First-principles data

We ran r2SCAN on Ti2Ta2Ru2Co3Ni3 (P1, no. 1) and found that its density of electronic states g(E) within roughly 0.4 eV on either side of the Fermi level is 1.077 states/eV per atom. We ran LAK on Cs2NbO3F (I4mm, no. 107) and found that its volume is 18.8 Å3/atom. We ran r2SCAN on Ba2Mg2Sb2O (I4/mmm) and found that its orientationally averaged effective hole mass (harmonic average) is 0.283 m₀. When CdHg2Te3 (P-3m1, no. 164) is calculated with r2SCAN+rVV10, the formation energy is -0.17 eV per atom. When rock salt zinc oxide (-0.5% uniaxial strain along [111]) is calculated with PBEsol+D3(BJ), the elastic strain energy is 0.182 meV atom⁻¹ and the axial stress under uniaxial loading (tensile positive) is -1.104 GPa. When C24H15BiF6O8S8 (P-1) is calculated with r2SCAN+D3(BJ), the volume is 11.3 Å3/atom. We ran MACE-MPA-0 (machine-learned potential) on Sr2SnTe3 (P-3m1, no. 164) and found that its formation energy is -1.25 eV per atom. When BaAg2GeSSe3 (Cm, no. 8) is calculated with HSE06, the calculated Eg^dir is 1.614 eV. When a two-dimensional (2D) nanosheet of ordered GeSe0.5Te0.5 (+3% uniaxial strain along a shortest lattice vector, other dimensions held) is calculated with LDA, the elastic strain energy is 6.172 meV atom⁻¹ and the uniaxial stress as force per unit width (positive for tension) is 1.601 N/m. When tantalum pentoxide (P-1, no. 2) (on the lattice of V2O5) is calculated with M06, the calculated Eg^dir is 5.593 eV. When unstrained Ta2O5 (Amm2) is measured, the band gap is 4.0 eV (powder, diffuse reflectance). When Hf2Co3NiSi4 (C222, no. 21) is calculated with HISS, the volume is 12.9 Å3/atom. When W2Mo2Se3Te5 (Cm) (at 8 GPa) is calculated with B3PW91, the calculated VBM–CBM gap is 1.26 eV. We ran SevenNet-l3i5 (machine-learned potential) on Gd4PtHg2Ga (Pmmm, no. 47) (-0.75% uniaxial strain along [010]) and found that its volume is 24.9 Å3/atom. When Rb2PbHfSe4 (P-1) (P-1 order) is calculated with evGW0@r2SCAN, the calculated VBM–CBM gap is 2.74 eV. We ran HSE06+D3 on GeI4 (C2/c) and found that its crystallographic density Dx is 4.003 g/cc, its mean NN distance is 2.510 Å, its lattice constant a is 13.42 Å, its unit-cell edge length b is 6.434 Å, its lattice constant c is 12.58 Å and its conventional unit-cell parameter β is 117.6 deg. In experiments on GeI4 (cubic, Pa-3), the density is 4.322 g/cm³ (299 K). We ran r2SCAN+D4 on Cu2Ag7 (P-31m, no. 162) and found that its volume is 15.9 Å3/atom. When Ti2Fe7 (Fmmm) is calculated with EAM (force field) (remark: without LO-TO splitting), the ω_max(Γ) is 447 cm-1. We ran HSE06 on CsRbAs2O5 (P1) and found that its calculated VBM–CBM gap is 5.32 eV. We ran LDA on Cs2RbIrO6 (Fm-3m, no. 225) and found that its volume is 17.7 Å3/atom. When GaAl4As4Sb (Imm2, no. 44) is calculated with PBEsol, the conduction-band effective mass is 0.12 m₀. We ran r2SCAN on MnRh2Al4 (P4/mmm, no. 123) (on the lattice of MnRh2Cd4) and found that its Debye characteristic temperature from elastic data is 342.2 K. When Ti6Si2BC (C2/m, no. 12) (+2% biaxial strain in the (001) plane) is calculated with LDA, the calculated VBM–CBM gap is 0.00 eV. When Sn3S3Se2Te (P3m1, no. 156) is calculated with HSE06+D3(BJ) (remark: doubtful: it includes the strain energy of another functional's geometry), the formation energy is -0.42 eV per atom. We ran PBEsol on Hg2Zn5S7 (R3m) and found that its bulk modulus K is 71 GPa.